First-principles data

Ni(Cu) (6-fold site) in rhombohedral Co3Cu3S8 (R-3m) (substitution level 1/6) was studied in DFT-PBEsol, where its unit cell dimension a equals 6.596 Å, its lattice constant c equals 16.43 Å, its ⟨d⟩ from the doped site to its 6 NNs equals 2.250 Å and its per-atom volume change ΔV/V_0 equals -0.873 %.
Within DFT-PBEsol, the (010) surface of HfGe (Cmcm) (10.0 Å film) is found to have a calculated energy gap of 0.00 eV. Measurements on bulk HfGe (Pnma) find a band gap of 0 eV (metallic, no gap).
Within MS-PBEl, an isolated sheet of monoclinic Hf2TaS5Te (Cm) (2-layer slab) (remark: doubtful) is found to have a workfunction of 4.77 eV.
Within r2SCAN+rVV10, neutral V(Tl) (5-fold site) in monoclinic Fr2Tl3I5 (C2/m) (supercell size: 30 atoms, reference: pure elements) is found to have a ΔE_f of 1.94 eV.
Within DFT-PBEsol, a (110)-oriented tetragonal Mg3AgCu2 surface (P4/mmm) (slab thickness = 6.6 Å) is found to have a workfunction of 4.00 eV.
Neutral V(Si) (site 1 of 3) in orthorhombic ordered Ge1.5Si1.5C (Pmm2) (supercell size: 32 atoms, reference: pure elements) was studied in DFT-r2SCAN, where its ΔE_f equals 0.52 eV.
Within DFT-PBEsol, hexagonal CaMg3 (P63/mmc) is found to have a V/N of 26.3 Å^3/atom.
Neutral Ge(Si) (site 1 of 3) in monoclinic ordered Sn0.5Ge0.25Si0.25 (Cm) (24-atom supercell) was studied in HSE03 (remark: doubtful: the average over energy may be far from the value at the Fermi level itself, and can even change the other way), where its electronic density of states near the Fermi level (within about 0.4 eV) equals 0.028 states/eV per atom.
O(N) in rhombohedral H4MnAs3NS6 (R3) (substitution level 1/4) was studied in PBEsol+DMFT, where its largest persistent d-electron local moment in the paramagnet equals 4.800 μ_B and its largest unscreened (instantaneous) d-shell local moment equals 4.821 μ_B.
Within DFT-r2SCAN, Zn3As2O8 (P-1) is found to have an E_onset (α = 10 μm⁻¹) of 4.506 eV, an optical reflectance for 589 nm light of 9.784 %, a n at 589 nm of 1.910, an Im(ñ) at 589 nm of 0.000, a n at 193 nm of 1.973 and an Im(ñ) at 193 nm of 0.561.
Pd substituting for Cu (site 1 of 2) in Cu6InGa (P-6m2) (1 in 36) was studied in DFT-r2SCAN, where its unit cell dimension a equals 5.334 Å, its lattice constant c equals 4.252 Å, its ⟨d⟩ from the doped site to its 12 NNs equals 2.677 Å and its per-atom volume change ΔV/V_0 equals 0.629 %.
Within DFT-HSE06, monoclinic Ga3SiSn4Bi4 (Cm) is found to have a formation enthalpy of 0.21 eV per atom.